Computed values

Crystal; Symmetry; measured; Method; Result
Rb2KScAs2O6; P-3m1; -; HSE06; calculated least direct gap 4.62 eV
RbSnF3; R-3; -; HSE06; calculated least direct gap 5.03 eV
LaOBr; P4/nmm; optical gap 5.35 eV (powder, diffuse reflectance edge); HSE06; calculated least direct gap 5.18 eV
Li2HgSI2; Cmc2_1; -; HSE06; calculated least direct gap 4.02 eV
half-Heusler HfCoSb; -; -; HSE06; calculated least direct gap 2.49 eV
Ba2PtI2; R-3m; -; r2SCAN+rVV10; calculated least direct gap 2.46 eV
SrSiAs2; I-42d; -; r2SCANh; "calculated least direct gap 1.84 eV; density 4.34 g/cm³"
LiTlF4; I4_1/a; -; r2SCAN+U; calculated least direct gap 3.57 eV
Ca2MnO2(OH)3; P-1; -; HSE06; "calculated least direct gap 4.26 eV; density 2.86 g/cm³"
NaSiBO4; P6_3; -; r²SCAN; calculated least direct gap 6.27 eV
Na2LiPS4; I-4; -; HSE06; "calculated least direct gap 3.61 eV; density 2.05 g/cm³; energy above competing phases 14 meV/atom"
Lu3Zn2P3S2; R3m; -; HSE06; calculated least direct gap 2.33 eV
SrAgSF; P4/nmm; -; HSEsol; "calculated least direct gap 2.27 eV; density 5.62 g/cm³; energy above competing phases -7 meV/atom"
Sr4As2O; I4/mmm; -; HSE06; calculated least direct gap 1.90 eV
CuSe2O5; C2/c; -; r2SCAN+rVV10; calculated least direct gap 1.56 eV
PbTiO3; R-3; -; r2SCAN+rVV10; calculated least direct gap 2.78 eV
Ni(NH3)2Cl2; C2/m; -; r2SCAN+rVV10; calculated least direct gap 2.17 eV
3R-Lu2CCl2; -; -; HSE06; calculated least direct gap 1.85 eV
Ca3MnO4; Cmc2_1; -; r2SCAN+rVV10; calculated least direct gap 2.54 eV
Cd(OH)2·4H2O; C2; -; r2SCAN+rVV10; calculated least direct gap 3.33 eV
Cs6CaP2Te; R-3m; -; PBE; calculated least direct gap 0.20 eV
rhombohedral NaNbO3; R3c; NaNbO3 (Pbcm): smallest direct gap 4.45 eV (295 K, spectroscopic ellipsometry); HSE06; calculated least direct gap 4.30 eV
ThNBr; P4/nmm; -; HSE06; calculated least direct gap 3.86 eV
Fe(OH)Br; C2/m; -; r2SCAN+rVV10; calculated least direct gap 1.13 eV